First-principles data

1. Sc₃MgNi₄ (space group R3̄m): DFT-r2SCAN net magnetic moment μ 0.00 μ_B/atom
2. Ti₃Pd₂ (space group I4/mmm): DFT-r2SCAN net magnetic moment μ 0.00 μ_B/atom
3. KCaBiCl₆ (space group P3̄1c): DFT-HSE06 net magnetic moment μ 0.00 μ_B/atom
4. Dy3Pt5Ga6 (space group Pmmn): DFT-r2SCAN (remark: 4f moments left out) net magnetic moment μ 0.00 μ_B/atom
5. ZrVSi (space group P4/nmm): r²SCAN+D4 net magnetic moment μ 0.00 μ_B/atom
6. Y2CH (space group R-3m): DFT-PBEsol net magnetic moment μ 0.00 μ_B/atom
7. Ti₂InC (space group P6₃/mmc): DFT-r2SCAN net magnetic moment μ 0.00 μ_B/atom
8. SrBiMnFeO₆ (space group R3): r²SCAN+U net magnetic moment μ 0.80 μ_B/atom
9. BeZnGe2As4 (space group I-4): DFT-r2SCAN net magnetic moment μ 0.00 μ_B/atom
10. YCuAs2 (space group P4/nmm): optB86b-vdW net magnetic moment μ 0.00 μ_B/atom
11. Th₃In (space group Pm3̄m): r²SCAN+rVV10 net magnetic moment μ 0.00 μ_B/atom
12. Al₂SnTe (space group I4̄2d): r²SCAN+rVV10 net magnetic moment μ 0.00 μ_B/atom
13. trirutile magnesium bismuthate: DFT-HSE06 net magnetic moment μ 0.00 μ_B/atom
14. LaPd₂Si₂ (space group C2/c): DFT-r2SCAN net magnetic moment μ 0.00 μ_B/atom
15. LaHf2F11 (space group Ibam): r²SCAN+rVV10 net magnetic moment μ 0.00 μ_B/atom
16. SrHfP₂ (space group R3̄m): DFT-HSE06 net magnetic moment μ 0.00 μ_B/atom
17. Hg₃BeSe₄ (space group I4̄2m): DFT-HSE06 net magnetic moment μ 0.00 μ_B/atom
18. LaMnSi₂ (space group Cmcm): DFT-r2SCAN net magnetic moment μ 0.00 μ_B/atom; vs measured: saturation moment per atom 0.45 μB (powder, 4.2 K, magnetisation extrapolated to infinite field)
19. Cs₂SnTe₄ (space group Pnma): r²SCAN+rVV10 net magnetic moment μ 0.00 μ_B/atom
20. Ti₄CdC₃ (space group P6₃/mmc): DFT-r2SCAN net magnetic moment μ 0.00 μ_B/atom
21. Ag₄HfTe₄ (space group I4̄2m): DFT-r2SCAN net magnetic moment μ 0.00 μ_B/atom
22. Cu₂SiTe₂Se (space group Imm2): r²SCAN+rVV10 net magnetic moment μ 0.00 μ_B/atom
23. CaCu₃Sn₄O₁₂ (space group Im3̄): r²SCAN+U net magnetic moment μ 0.15 μ_B/atom
24. SbTe₃ (space group P4/mmm): r²SCAN+rVV10 net magnetic moment μ 0.00 μ_B/atom
25. Y2SeCl2 (space group R-3m): r²SCAN+D4 net magnetic moment μ 0.00 μ_B/atom
26. NaCl·H2O (space group Pmma): rev-vdW-DF2 net magnetic moment μ 0.00 μ_B/atom
27. ZnGa₅O₈ (space group F4̄3m): DFT-r2SCAN net magnetic moment μ 0.00 μ_B/atom
28. Na2Sb4O11 (space group R-3c): DFT-HSE06 net magnetic moment μ 0.00 μ_B/atom
29. Nb3C2 (space group R-3m): DFT-r2SCAN net magnetic moment μ 0.00 μ_B/atom
30. LaFeRhSi2 (space group I-4m2): DFT-r2SCAN net magnetic moment μ 0.00 μ_B/atom
31. ZnInAsSe (space group R3m): DFT-r2SCAN net magnetic moment μ 0.00 μ_B/atom
32. CaIrSn₂ (space group Cmcm): DFT-r2SCAN net magnetic moment μ 0.00 μ_B/atom